When SnSi₉ [I-4] is calculated with GFN1-xTB (tight binding), the hole mass (harmonic mean over directions) is 0.274 m_e, the shear modulus (Hill average) is 43.45 GPa, the Young's modulus (Hill average) is 111.5 GPa, the elastic constant C11 is 135.4 GPa and the elastic constant C12 is 56.49 GPa. We ran DFT (r2SCAN) on ZrN [P-62m] and found that its lowest optical phonon at the zone centre (negative if imaginary) is 133.9 cm⁻¹. When TaO [P4/nmm] is calculated with DFT (PBEsol), the volume is 11 Å³ per atom. As measured, TaO (Fm-3m) has a volume of 10.50 Å³/atom (diffraction). We ran HISS on Zn3S2Te [Imm2] and found that its computed band gap is 2.6 eV. We ran DFT (r2SCAN) on HgMgLi₂F₆ [R3] (+3% uniaxial strain along [0001], other dimensions held) and found that its energy relative to the unstrained cell is 2.317 meV/atom and its uniaxial stress, positive in tension is 2.152 GPa. We ran DFT (PBEsol) on La₂SrBaF₁₀ [C2] and found that its mean electronic relative permittivity is 2.623 and its long-wavelength refractive index (mean over directions) is 1.620. When BaSb₂O₆ [P-31m] is calculated with DFT (PBEsol), the energy of formation is -2.0 eV per atom. We ran hybrid DFT (HSE06) on A15 IrV₃ (+1.5% shear strain between [001] and [110]) and found that its computed band gap is 0.0 eV. Measurements on unstrained IrV3 (A15, Pm-3n) find a band gap of 0 eV (a metal, no gap). We ran DFT (r2SCAN) on TaSi [Cmcm] and found that its density of states within about 0.2 eV of the Fermi level is 0.477 states/eV per atom and its mean Fermi velocity is 5.877 10⁵ m/s. We ran hybrid DFT (HSE06) on HgCd₂Mg₃S₆ [P3m1] and found that its computed band gap is 2.1 eV. We ran DFT (PBEsol) on BaZnPH [P3m1] (remark: without LO-TO splitting) and found that its top optical phonon is 1134 cm⁻¹. When Cs2Li2HfSe4 [C222] is calculated with DFT (PBEsol), the bulk modulus is 17 GPa. We ran DFT (r2SCAN) on AgLiRuSc₃ [I4/mmm] and found that its energy of formation is -0.3 eV per atom. When Ba5SrB2P2O6 [P-6m2] is calculated with DFT (PBEsol), the transverse speed of sound in a polycrystal is 2.532 km/s and the elastic Debye temperature is 303.3 K. We ran DFT (r2SCAN) on Ir2Ni [P-3m1] (-1% uniaxial strain along [11-20]) and found that its volume is 13 Å³ per atom. When In₂SeBr₆ [I4/m] is calculated with DFT (LDA), the mean electron mass is 0.48 electron masses. We ran DFT (PBEsol) on Sn₂YMg [P4/mmm] and found that its bulk modulus is 61 GPa. When Sr₂TeI₂ [P-3m1] is calculated with r2SCAN+rVV10, the hole mass (harmonic mean over directions) is 0.675 m_e. We ran WC on InY₃O [Pm-3m] and found that its Poisson's ratio (Hill average) is 0.258, its longitudinal speed of sound in a polycrystal is 5.019 km/s, its transverse speed of sound in a polycrystal is 2.866 km/s and its elastic Debye temperature is 342.5 K. When HgPb₃Te₄ [C2/m] is calculated with PET-OMAD-S (machine-learned potential), the lowest optical phonon at the zone centre (negative if imaginary) is 27.74 cm⁻¹. We ran r2SCAN+SOC on SnIn₂Sb [R3m] and found that its density of states within about 0.2 eV of the Fermi level is 0.443 states/eV per atom and its mean Fermi velocity is 7.988 10⁵ m/s. We ran DFT (PBEsol) on As₂O₃ [P-42₁c] and found that its lowest optical phonon at the zone centre (negative if imaginary) is 18.91 cm⁻¹, its mean electronic relative permittivity is 3.921, its long-wavelength refractive index (mean over directions) is 1.980 and its birefringence (extraordinary less ordinary index) is 0.290. In experiments on As2O3 (claudetite, P21/c), the size of the birefringence is 0.14 (greatest minus least index). In experiments on As2O3 (cubic (arsenolite), Fd-3m), the refractive index is 1.755 (single crystal, at 589 nm). When Ti₂PbBaO₆ [P4mm] is calculated with DFT (r2SCAN), the volume is 13 Å³ per atom. When AgCa₂ [I4/mmm] is calculated with DFT (LDA), the volume is 28 Å³ per atom. We ran DFT (r2SCAN) on Zn₂SSe [R3m] (+2% biaxial strain in the (0001) plane) and found that its volume is 22 Å³ per atom. We ran AM05 on Ru2Al3 [I4/mmm] (-1.5% biaxial strain in the (110) plane) and found that its volume is 13 Å³ per atom. When Ca₂NBr [R-3m] is calculated with DFT (r2SCAN), the energy of formation is -1.7 eV per atom. We ran DFT (LDA) on Zr₃N₄ [R-3m] (+0.8% biaxial strain in the (0001) plane) and found that its volume is 12 Å³ per atom. Measurements on unstrained Zr3N4 (I-43d) find a volume of 10.94 Å³/atom (diffraction). We ran DFT (PBEsol) on Rh₄VTa₃ [I4/mmm] and found that its lowest optical phonon at the zone centre (negative if imaginary) is 77.13 cm⁻¹. When NiCuTe [P4/nmm] is calculated with DFT (r2SCAN), the energy of formation is -0.1 eV per atom. When TlRb₃Cl₄ [I4/mmm] (+3% biaxial strain in the (100) plane, other dimensions held) is calculated with DFT (r2SCAN), the lowest optical phonon at the zone centre (negative if imaginary) is -35.89 cm⁻¹, the mean electronic relative permittivity is 2.555 and the long-wavelength refractive index (mean over directions) is 1.599. We ran HSE12s on 8H-SiC [P63mc] (+1% biaxial strain in the (0001) plane, other dimensions held) and found that its computed smallest direct gap is 3.903 eV. Experimentally, unstrained SiC (3C, F-43m) has a smallest direct gap of 6.0 eV (298 K).